First-principles data

At the PBEsol level, InSc₂C MAX phase shows a calculated bandgap of 0.00 eV.

At the HSE06 level, rhombohedral VMnTe₂ (R3̄m) shows a calculated bandgap of 1.34 eV.

According to r2SCAN+rVV10, rhombohedral RhRbTe₂ (R3̄m) has a calculated bandgap of 0.78 eV.

At the r2SCAN+rVV10 level, orthorhombic PNS₂ (C222₁) shows a calculated bandgap of 2.55 eV.

At the PBE level, tetragonal Au₂YSi₂ (I4/mmm) shows a calculated bandgap of 0.00 eV.

Experimentally, SnKAs (P63mc) has a band gap of 0.65 eV (powder, diffuse reflectance). According to HSE06+D3, rhombohedral SnKAs (R3m) has a calculated bandgap of 1.28 eV.

In experiments on As2O3 (P21/c), the band gap is 4.0 eV (monoclinic). According to HSE06, claudetite II (As₂O₃) (P2₁/c) has a calculated bandgap of 5.15 eV.

According to HSE06, HoNb21O54 (P2) (remark: 4f levels left out) has a calculated bandgap of 3.34 eV.

According to HSE06, Li3NbS4 (I-42m) has a calculated bandgap of 3.39 eV.

According to HSE06, Ga2AlP3 (Cmc21) has a calculated bandgap of 2.32 eV.

When GeSe (Pnma) is measured, the band gap is 1.0 eV (single crystal, optical absorption). At the HSE06 level, α-GeSe (Pnma) shows a calculated bandgap of 0.37 eV.

According to r2SCAN, tetragonal Pd₂Li₂H (P4/mmm) has a calculated bandgap of 0.00 eV.